{"formula": "matlockite-type BaIF", "sg": "P4/nmm", "xc": "DFT-r2SCAN", "net magnetization [μB/atom]": 0.00}
{"formula": "ScCl", "sg": "R-3m, No. 166", "xc": "DFT-r2SCAN", "net magnetization [μB/atom]": 0.42}
{"formula": "Bi6Mg3Te2Br8", "sg": "P-1, No. 2", "xc": "r2SCAN+rVV10", "mass density [g cm⁻³]": 6.14, "cohesive energy per atom [eV atom⁻¹]": 2.90}
{"formula": "CsMnFeTe3", "sg": "C2221, No. 20", "xc": "DFT-HSE06", "calculated Eg (direct) [eV]": 1.41}
{"formula": "NiPt(CN)6", "sg": "Fm-3m, No. 225", "xc": "DFT-r2SCAN", "atomic volume [A^3/atom]": 20.1}
{"formula": "Mg2PdN2", "sg": "Cmc21, No. 36", "xc": "HSEsol", "net magnetization [μB/atom]": 0.00}
{"formula": "AgMoO2F4", "sg": "C2/m", "xc": "r2SCAN+U", "atomic volume [A^3/atom]": 15.2}
{"formula": "MnCo2PtN", "sg": "P4/mmm", "xc": "DFT-r2SCAN", "mass density [g cm⁻³]": 11.17, "formation energy with respect to competing phases [meV/atom]": 40, "cohesive energy per atom [eV atom⁻¹]": 4.91, "DOS at the Fermi level [per eV per atom]": 0.52}
{"formula": "cubic perovskite PbHfO3", "xc": "DFT-r2SCAN", "ε∞ (r2SCAN)": 6.01}
{"formula": "KSr2Cl5", "sg": "I4/mcm, No. 140", "xc": "r2SCAN+rVV10", "atomic volume [A^3/atom]": 26.8}
{"formula": "Ca3Al2N4", "sg": "C2/c, No. 15", "xc": "DFT-r2SCAN", "mass density [g cm⁻³]": 3.21, "formation energy with respect to competing phases [meV/atom]": -10, "cohesive energy per atom [eV atom⁻¹]": 4.96, "experimental value": "Ca3Al2N4 (monoclinic, first polymorph): density 3.097 g/cm³ (single crystal, calculated from X-ray cell)"}
{"formula": "Ca2Ni3Mn2O12", "sg": "P-1, No. 2", "xc": "r2SCAN+U", "calculated VBM–CBM gap [eV]": 1.43}
{"formula": "NaCl-type RbBr", "xc": "r2SCAN+rVV10", "atomic volume [A^3/atom]": 40.1, "experimental value": "volume 40.65 Å³/atom (diffraction)"}
{"formula": "Sr2(CN2)Br2", "sg": "C2/m, No. 12", "xc": "the RPA on the volume (on PBEsol's orbitals)", "volume in the random-phase approximation [A^3/atom]": 22.64}
{"formula": "CsCuSe", "sg": "P4/nmm, No. 129", "xc": "DFT-r2SCAN", "mass density [g cm⁻³]": 5.56, "formation energy with respect to competing phases [meV/atom]": 104, "cohesive energy per atom [eV atom⁻¹]": 3.06}
{"formula": "WReB", "sg": "P6222", "case": "no spin", "xc": "DFT-r2SCAN", "atomic volume [A^3/atom]": 11.8}